SrI2 (Pnma): calculated and measured properties

Volume. Calculations give 41.35 Å³/atom with PET-OMAD-S (machine-learned potential), 40.33 Å³/atom with HSE06+D3, 43.35 Å³/atom with PET-MAD-S 1.6 (machine-learned potential), 42 Å³/atom with PBE+D4, 42.06 Å³/atom with PET-MAD-S 1.6+D3(BJ) (machine-learned potential), 41.6 Å³/atom with vdW-DF3-opt2, 43.9 Å³/atom with DFT (r2SCAN), 44.91 Å³/atom with DFT-PBE, 42.12 Å³/atom with rev-vdW-DF2, 42.31 Å³/atom with r2SCAN+rVV10 and 44.99 Å³/atom with MACE-MPA-0 (machine-learned potential). Measurements give 42.38 Å³/atom (diffraction).